Compound, Space group, Functional, Theoretical electronic band gap [eV], experiment
PbInSeI, Pmmn, HSE06 hybrid DFT, 1.32, -
sodium vanadium trioxide, "R3c, rhombohedral", HSE06 hybrid DFT, 3.48, "NaVO3 (C2/c): band gap = 3.1 eV (powder, 295 K, diffuse reflectance)"
BaOs₂Re₂Si₄, "C2/m, monoclinic", BEEF-vdW, 0.00, -
Ba₁₂Hf₆O₃₆TiZr₅, "Pmmm, orthorhombic", DFT (PBEsol), 2.73, -
normal spinel dimagnesium titanate, "Fd-3m, cubic", r2SCAN+U+rVV10, 5.11, -
AgP2, P21/c, HSE06 hybrid DFT, 1.23, -
Cd₃Na₂O₆Sn, "P3₁12, trigonal", r2SCAN meta-GGA, 1.38, -
Pd₃Zn₂, "Cmmm, orthorhombic", r2SCAN meta-GGA, 0.00, -